Calculated properties

Task: estimate the PBEsol+U+V (U and V by linear response) result for tavorite FFeO4S (space group C2/c).
Answer: largest moment of an atom by PBEsol+U+V 3.96 μB

Task: estimate the r2SCAN result for orthorhombic S5Th2V (space group Pbam).
Answer: volume 21 Å³/atom

Q: What does r2SCAN give for Ca2LuNi9 (space group R-3m)?
A: The largest atomic moment is 0.40 μB, the magnetisation is 0.18 T, the size of the spin polarisation at Fermi level is 41 % and the lead of parallel spins over the best other order is 20 meV per magnetic atom.

As measured, Cu2O4W (P1) has a band gap of 1.97 eV (powder, diffuse reflectance).
Task: estimate the PBE result for cubic Cu2O4W (space group Fd-3m).
Answer: calculated least direct gap 2.90 eV

Task: estimate the r2SCAN result for orthorhombic BClN2Sr2 (space group Pnma).
Answer: magnetic moment 0.0 μB/atom

Task: estimate the r2SCAN result for tetragonal BiNaO6V2 (space group P4mm).
Answer: density 6.29 g/cm³, cohesive energy 5.18 eV/atom and states at Fermi level 0.12 per eV per atom

Q: What does r2SCAN give for zinc blende CoO?
A: The calculated band gap is 0.7 eV.

Task: estimate the HSE06 result for trigonal Al3LuSe6 (space group P-31c).
Answer: calculated least direct gap 3.98 eV

Task: estimate the r2SCAN result for tetragonal BBaCuO5Tb (space group P4bm).
Answer: bulk modulus 121 GPa

Task: estimate the r2SCAN+U, with Eu²⁺ and U = 5 eV result for tetragonal ClEuF (space group P4/nmm).
Answer: position of the lowest empty 4f level by r2SCAN+U 13.3 eV and position of the highest filled 4f level by r2SCAN+U 2.7 eV

Q: What does r2SCAN+rVV10 give for Mg3Br4Cl2 (space group C2/m)?
A: The density is 3.40 g/cm³, the energy above competing phases is 5 meV/atom and the cohesive energy is 3.42 eV/atom.

Q: What does r2SCAN give for monoclinic GeNa2O4Zn (space group Pc)?
A: The density is 3.89 g/cm³, the energy above competing phases is -20 meV/atom and the cohesive energy is 4.25 eV/atom.

Task: estimate the r2SCAN result for rhombohedral HfO6Ta3 (space group R-3).
Answer: bulk modulus 158 GPa

Task: estimate the r2SCAN result for orthorhombic AcIS (space group Pnma).
Answer: density 6.71 g/cm³, energy above competing phases 28 meV/atom and cohesive energy 4.82 eV/atom

Task: estimate the PBE result for orthorhombic Ge2PtTb (space group Immm).
Answer: density 10.49 g/cm³, energy above competing phases -23 meV/atom and states at Fermi level 0.33 per eV per atom

Q: What does HSE06 give for Cs2Hg6Te7 (space group P42nm)?
A: The calculated least direct gap is 0.86 eV.

Task: estimate the HSE06 result for K2CuMnF8 (space group P4/m).
Answer: calculated least direct gap 3.20 eV

Q: What does r2SCAN give for MnAlC2 (space group P63/mmc) (no spin)?
A: The formation energy is 0.3 eV/atom.

Task: estimate the HSE06 result for W3Se4Br4 (space group P3m1).
Answer: calculated band gap 1.5 eV

Q: What does r2SCAN+rVV10 give for cubic AcBr6Cs2Li (space group Fm-3m)?
A: The volume is 37 Å³/atom.

In experiments on Cr2O3 (eskolaite, R-3c), the band gap is 3.5 eV.
Task: estimate the PBEsol+DMFT at 600 K with U = 6.5 eV, paramagnetic result for rhombohedral Cr2O3 (space group R-3c) (u: 6.5, double counting: following, kelvin: 600).
Answer: paramagnet's gap by DMFT 2.4 eV, paramagnet's largest lasting local moment along one axis by DMFT 2.9 μB and largest instantaneous local moment along one axis by DMFT 3.05 μB

Q: What does PBE give for orthorhombic LaLiO2 (space group Pnma)?
A: The calculated band gap is 4.1 eV.

Q: What does r2SCAN+U give for hexagonal CrCsF4 (space group P-62m)?
A: The magnetic moment is 0.0 μB/atom.

Task: estimate the HSE06 result for ThZrO4 (space group C2/c).
Answer: volume 14 Å³/atom

Task: estimate the r2SCAN+U result for orthorhombic BCoF7 (space group Cmm2).
Answer: formation energy -2.2 eV/atom

Q: What does r2SCAN give for scheelite-type ErO4V?
A: The density is 6.80 g/cm³ and the energy above competing phases is 23 meV/atom.

Task: estimate the r2SCAN+U+rVV10 result for NaNiPO4·H2O (space group Pmn21).
Answer: formation energy -1.9 eV/atom

Q: What does HSE06 give for rhombohedral Ba2ClSb (space group R-3m)?
A: The calculated band gap is 1.4 eV.

Q: What does r2SCAN+U give for tetragonal Cs2FeLiO4 (space group I-4)?
A: The volume is 18 Å³/atom.

As measured, Li7Pb2 (hexagonal, P321) has a density of 4.53 g/cm³ (helium displacement densitometer).
Q: What does r2SCAN give for trigonal Li7Pb2 (space group P-3m1)?
A: The density is 4.63 g/cm³, the energy above competing phases is -7 meV/atom, the cohesive energy is 2.23 eV/atom and the states at Fermi level is 0.22 per eV per atom.

Task: estimate the r2SCAN result for hexagonal F12Mo2Pb3 (space group P-6).
Answer: density 6.25 g/cm³, energy above competing phases 31 meV/atom and cohesive energy 4.32 eV/atom

Q: What does HSE06 give for BBr3 (space group P63/m)?
A: The calculated band gap is 4.9 eV.